Simulation summary

## cubic gadolinium oxide
revPBE+D3 results
spin contribution to the Gd magnetic moment: 6.79 μ_B

## Cd₃Cs₂Te₄ (space group Ibam), lattice parameters and atomic positions from r2SCAN+rVV10
HSE06 with spin-orbit coupling results
calculated band gap: 2.24 eV
measured: band gap = 2.45 eV (single crystal, direct, undoped)

## In₂Ag₂GeSe₆ (space group Cc)
SCAN results
mean atomic volume: 26.6 A^3/atom
measured: volume = 25.76 Å³/atom (diffraction)

## 3C-silicon carbide (space group F-43m)
r²SCAN+D3 results
bulk modulus B0: 231 GPa
measured: bulk modulus = 224 GPa (β (cubic))

## cubic Laves phase Cr₂Nb
r²SCAN+D3 results
modulus of elasticity in shear (isotropic): 64.5 GPa
E_iso: 178 GPa
isotropic Poisson ratio ν: 0.381
stiffness matrix element C11: 318 GPa
stiffness matrix element C12: 215 GPa
stiffness matrix element C13: 215 GPa
measured: shear modulus = 79.6 GPa (experiment quoted from Chu et al. 1995), Young's modulus = 214.1 GPa (experiment quoted from Chu et al. 1995), Poisson's ratio = 0.32 (experiment quoted from Thoma et al. 1997)

## SnGa₂GeS₆ (space group Fdd2), lattice parameters and atomic positions from r2SCAN+rVV10
G₀W₀@r²SCAN results
calculated band gap: 2.56 eV

## rhombohedral bismuth telluride (space group R-3m)
BEEF-vdW results
stiffness matrix element C33: 6.7 GPa
stiffness matrix element C44: 6.6 GPa
stiffness matrix element C66: 19.2 GPa
measured: C33 = 47.7 GPa (280 K, ultrasound), C44 = 25 GPa (Brillouin scattering near the c axis), C66 = 23.35 GPa (single crystal, 300 K, sound velocity)

## rock-salt strontium oxide (space group Fm-3m)
MACE-MPA-0 (a learned potential that was trained on PBE), at its own relaxed structure and not DFT's results
enthalpy of formation: -2.68 eV atom⁻¹
measured: formation enthalpy = -141.1 kcal/mol (298 K)

## CaZn2N2 (space group P-3m1)
rVV10 results
enthalpy of formation: -0.47 eV atom⁻¹

## CoPt3 (space group Pm-3m)
MS2 results
enthalpy of formation: -0.17 eV atom⁻¹

## lithium trihydrogen selenite (space group Pc)
r²SCAN+rVV10 results
calculated band gap: 4.78 eV
measured: optical gap = 4.9 eV (single crystal, 293 K, optical absorption edge)

## Gd3Ga5O12 (space group Ia-3d)
RPBE results
spin contribution to the Gd magnetic moment: 6.84 μ_B

## hexagonal Laves phase Fe₂Nb
vdW-DF3-opt2 results
enthalpy of formation: -0.18 eV atom⁻¹
measured: formation enthalpy = -14.7 kcal/mol, or -0.212 eV/atom (298 K)

## jeppeite (potassium hexatitanate), geometry optimized with r2SCAN
an optimally tuned hybrid results
calculated direct gap Eg^dir: 4.88 eV
measured: band gap = 3.5 eV (powder)

## ZnHoCsTe₃ (space group Cmcm)
optB86b-vdW results
mean atomic volume: 35.1 A^3/atom
measured: volume = 35.31 Å³/atom (153 K, diffraction)

## alpha-potassium bifluoride
r²SCAN+rVV10 results
a: 5.574 Å
c-axis length: 6.654 Å
measured: a = 5.67, c = 6.81 Å (diffraction)

## D022 tantalum trialuminide
r²SCAN-L results
enthalpy of formation: -0.35 eV atom⁻¹
measured: formation enthalpy = -26.1 kcal/mol (298 K)

## vacancy-ordered double perovskite cesium tellurium bromide (space group Fm-3m)
r²SCAN results
atomisation energy per atom: 2.54 eV atom⁻¹

## AuHf₂ (space group I4/mmm)
rev-vdW-DF2 results
enthalpy of formation: -0.46 eV atom⁻¹

## Sn₂Ir (space group Fm-3m)
PBE0 results
enthalpy of formation: -0.38 eV atom⁻¹

## Rh₃Ce (space group Pm-3m)
r²SCAN+D3 results
mean atomic volume: 16.1 A^3/atom
measured: volume = 16.28 Å³/atom (diffraction)

## Ag₂KPS₄ (space group I-42m)
revTPSS results
mean atomic volume: 22.6 A^3/atom
measured: volume = 22.56 Å³/atom (diffraction)

## thallium(I) sulfide (space group R3)
revPBE results
mean atomic volume: 53.0 A^3/atom
measured: volume = 28.91 Å³/atom (diffraction)

## beta-AgI (space group P63mc)
HSE06 results
calculated band gap: 2.54 eV
measured: band gap = 2.8 eV (wurtzite, 300 K)

## 1T-iron(II) iodide
vdW-DF-cx results
remark: in its own antiferromagnetic order
total magnetic moment per atom: 0.00 μB per atom

## tetragonal RhTi
PBE+D3 results
spin contribution to the Ti magnetic moment: 0.00 μ_B

## spinel CdEr₂S₄
HSE06 results
remark: 4f levels left out
calculated band gap: 2.11 eV
measured: band gap = 1.8 eV (spinel)

## stolzite (lead tungstate)
r²SCAN0 results
ε_inf: 4.19
measured: electronic permittivity = 4.3 (single crystal, in the basal plane, 293 K, infrared reflectivity oscillator fit)

## WNa₃O₄Cl (space group P4/nmm)
BLYP results
enthalpy of formation: -2.27 eV atom⁻¹

## tin niobate (space group C2/c)
r²SCAN+rVV10 results
atomisation energy per atom: 6.43 eV atom⁻¹

## Ba₅B₃O₉F (space group Pnma)
HSE06 results
a: 7.675 Å
lattice parameter b: 14.907 Å
c-axis length: 10.274 Å
measured: a = 7.608, b = 14.83, c = 10.287 Å (orthorhombic, Sr5(BO3)3F type, Pnma setting, X-ray diffraction, on the paper's own axes)

## α-NaVO3 (space group C2/c)
SCAN results
a: 10.566 Å
lattice parameter b: 9.329 Å
c-axis length: 5.857 Å
unit-cell angle β: 109.74 degrees
measured: a = 10.543, b = 9.458, c = 5.876 Å (powder XRD, on the paper's own axes)